First-principles data

When a (100) film of ScMnSi (about 8 Å thick (on the ordered crystal's own axes)) is calculated with rVV10, the magnetic moment is 0.6 μB per atom.
When Bi1 Ce1 Ni1 (space group F-43m, cubic) is calculated with PBEsol+SOC, the magnetic moment is 0.3 μB per atom.
When Se4 V1 Zr1 (space group P2/m, monoclinic) is calculated with HISS, the magnetic moment is 0.2 μB per atom.
When the (110) surface of ZrTi2Fe3 (space group P4/mmm) (8.4 Å film) is calculated with BEEF-vdW, the magnetic moment is 0.2 μB per atom.
When H8 Np3 Y1 (space group Pm-3m, cubic) is calculated with DFT-PBEsol, the magnetic moment is 1.0 μB per atom.
When the (100) surface of Co2Pt2Ni3 (space group C2/m) (8.0 Å film) is calculated with HSE12s, the magnetic moment is 1.2 μB per atom.
We ran DFT (LDA) on a (001) slab of Al2 Cr1 (space group I41/amd, tetragonal) (11.5-Å-thick slab) and found that its magnetic moment is 0.9 μB per atom.
We ran DFT (r2SCAN) on a (001) slab of Pd5 V2 (space group C2/c, monoclinic) (7.0-Å-thick slab) and found that its magnetic moment is 0.5 μB per atom.
When a (001) slab of Al12 Cr1 (space group Im-3, cubic) (3.7-Å-thick slab) is calculated with rVV10 (remark: doubtful), the magnetic moment is 0.3 μB per atom.
When a (001) surface slab of Cr1 Hf1 P1 (approx. thickness 8 Å, Nb instead of the outermost Hf) is calculated with mBEEF (remark: doubtful), the magnetic moment is 0.1 μB per atom.
When a (110) slab of Al2 Co3 Ti5 (space group P4/mmm, tetragonal) (4.0-Å-thick slab) is calculated with DFT (r2SCAN) (remark: doubtful), the magnetic moment is 0.1 μB per atom.
We ran hybrid DFT (HSE06) on a (010) surface slab of gadolinium monosilicide (approx. thickness 8 Å, Ti instead of the outermost Gd) and found that its magnetic moment is 2.0 μB per atom.
We ran LDA+U+SOC on Mg5VO6 (space group C2/m) and found that its magnetic moment is 0.2 μB per atom.
We ran r2SCAN+rVV10 on an isolated sheet of Br6 Ge1 Mn2 (space group C2/m, monoclinic) (1-layer) and found that its magnetic moment is 1.1 μB per atom.
We ran DFT (r2SCAN) on a (0001) slab of Co3 Ti1 (space group R-3m, rhombohedral) (18.4-Å-thick slab) (remark: doubtful) and found that its magnetic moment is 0.7 μB per atom.
We ran DFT (r2SCAN) on a (001) slab of Br10 Co1 Y6 (space group P-1, triclinic) (8.4-Å-thick slab) and found that its magnetic moment is 0.1 μB per atom.
We ran DFT-PBEsol on Sr2UCuAgS5 (space group Cm) and found that its magnetic moment is 0.2 μB per atom.
We ran DFT-PBEsol on Fe2 Mn1 Ni1 (space group P-6m2, hexagonal) (remark: doubtful) and found that its magnetic moment is 0.3 μB per atom.
We ran DFT (r2SCAN) on a (100) surface slab of Hf1 Pt2 Sc1 Sr1 (approx. thickness 9 Å, Ni instead of the outermost Pt) and found that its magnetic moment is 0.1 μB per atom.
When a (100) slab of Mn3 Ni1 (space group I4/mmm, tetragonal) (3.5-Å-thick slab) is calculated with AM05, the magnetic moment is 3.1 μB per atom.
When a (010) slab of Ag2 Se4 Tl2 U1 (space group C2/m, monoclinic) (8.3-Å-thick slab) is calculated with DFT (LDA), the magnetic moment is 0.2 μB per atom.
When a (11-20) slab of Ba2 Ni1 Rh1 (space group R3m, rhombohedral) (4.2-Å-thick slab) is calculated with BEEF-vdW, the magnetic moment is 0.2 μB per atom.
We ran DFT (LDA) on Cu3Au-type CrPt3 and found that its magnetic moment is 0.6 μB per atom. In experiments on it, the net moment is 0.63 μB/atom (from the magnetisation, on an annealed alloy).
We ran DFT-PBEsol on Ba2MnSi3 (space group Fmmm) and found that its magnetic moment is 0.6 μB per atom.